At the vdW-DF-cx level, CdSnO2 in P4mm (remark: doubtful: it relaxed to a cell whose proportions differ from the given one's by over 8%) shows a volume of 16.4 Å³/atom.
At the GGA-PBEsol level, rhombohedral BiLaO3 in R3c shows a volume of 16.6 Å³/atom.
At the revPBE+D3(BJ) level, GeSiO4 in Cmmm shows a volume of 8.7 Å³/atom.
At the GGA-PBE level, monoclinic Sc4O3S3 in P2/m shows a volume of 16.0 Å³/atom.
At the GGA-PBE level, orthorhombic Ba4AlFeNb2O12 in Amm2 shows a volume of 13.6 Å³/atom.
According to GGA-PBE, Pt2Ru2GeSi3 in Pm has a volume of 14.8 Å³/atom.
When SiO2 (P3221) is measured, the volume is 12.56 Å³/atom (diffraction). At the PBE+D3(BJ) level, tetragonal SiO2 (silicon(IV) oxide) in I-4 shows a volume of 15.0 Å³/atom.
According to GGA-PBEsol, cubic Hf3GeO8 in P-43m has a volume of 10.5 Å³/atom.
At the MACE-MPA-0 (machine-learned potential) level, Zn4S3O in P3m1 (-2% biaxial strain in the (0001) plane) shows a volume of 17.7 Å³/atom.
Measurements on unstrained SrTiO3 (Pm-3m) find a volume of 11.85 Å³/atom (diffraction). According to PET-OMAD-S (machine-learned potential), cubic perovskite strontium titanium trioxide (uniaxial [111] strain of +0.8%) has a volume of 11.8 Å³/atom.
Measurements on unstrained PbI2 (P-3m1) find a volume of 41.79 Å³/atom (diffraction). According to SevenNet-l3i5+D3(BJ) (machine-learned potential), 2H-plumbous iodide in P-3m1 (-1.2% (0001) biaxial strain) has a volume of 41.4 Å³/atom.
Experimentally, C (Fd-3m) has a volume of 5.67 Å³/atom (293 K, diffraction). At the GGA-PBE level, BC8 carbon shows a volume of 5.6 Å³/atom.
At the GGA-PBE level, GaAlP2 in P3m1 shows a volume of 20.9 Å³/atom.
According to GGA-PBE, rhombohedral ZnSiN2 (zinc silicon nitride) in R3m (-3% (0001) biaxial strain) has a volume of 10.3 Å³/atom.
At the GGA-PBE level, hexagonal Sc2Fe3Ga in P6_3/mmc shows a volume of 14.7 Å³/atom.
At the MACE-MPA-0 (machine-learned potential) level, tetragonal NbW in P4/nmm shows a volume of 17.1 Å³/atom.
At the GGA-PBE level, trigonal YScGaN3 in P3m1 shows a volume of 12.0 Å³/atom.
At the PBE+D3(BJ) level, trigonal W3TiSSe7 in P3m1 shows a volume of 19.8 Å³/atom.
Measurements on unstrained Cu2HgSnSe4 (I-42m) find a volume of 24.25 Å³/atom (diffraction). According to SevenNet-l3i5 (machine-learned potential), tetragonal Cu2HgSnSe4 in I-4 (+1% (001) biaxial strain) has a volume of 25.7 Å³/atom.
According to GGA-PBEsol, cubic double perovskite Ba2ScTaO6 has a volume of 13.8 Å³/atom.
In the lab, unstrained Sn2S3 (Pnma) shows a volume of 23.34 Å³/atom (diffraction). According to DFT-LDA, ottemannite ditin trisulfide (+1% (010) biaxial strain) has a volume of 22.4 Å³/atom.
Experimentally, unstrained Cu2SnS3 (Cc) has a volume of 20.06 Å³/atom (293 K, diffraction). According to SevenNet-l3i5 (machine-learned potential), monoclinic Cu2SnS3 (dicopper tin trisulfide) in Cm (uniaxial [100] strain of -2%) has a volume of 20.5 Å³/atom.
At the DFT-LDA level, B2NAs in P-6m2 shows a volume of 14.2 Å³/atom.
At the GGA-PBEsol level, VTaSi4 in Amm2 shows a volume of 13.8 Å³/atom.
At the GGA-PBE level, BaTiO2S in Pmm2 (-0.8% biaxial strain in the (010) plane) shows a volume of 18.0 Å³/atom.
According to SevenNet-0 (machine-learned potential), orthorhombic KScZr2O6 in Amm2 has a volume of 14.6 Å³/atom.
Experiment gives Al (Fm-3m) at ambient pressure a volume of 16.41 Å³/atom (diffraction). According to EAM (force field), Al in Fm-3m (at 8 GPa) has a volume of 15.1 Å³/atom.
At the PET-OMat-S (machine-learned potential) level, rhombohedral Sc2Pt8SnSb in R3m (3 GPa) shows a volume of 17.9 Å³/atom.
At the SevenNet-l3i5+D3(BJ) (machine-learned potential) level, rhombohedral InAlO3 in R3m (uniaxial [0001] strain of -0.8%) shows a volume of 11.0 Å³/atom.
According to SevenNet-0+D3(BJ) (machine-learned potential), orthorhombic CdZn3S2Se2 in Cmm2 (+2.4% (100) biaxial strain) has a volume of 23.0 Å³/atom.
According to GGA-PBEsol, rhombohedral KNbS3 in R3m has a volume of 22.9 Å³/atom.
According to GGA-PBEsol, orthorhombic ordered PtGe0.25Si0.75 in Cmc2_1 (+1% (001) biaxial strain) has a volume of 15.4 Å³/atom.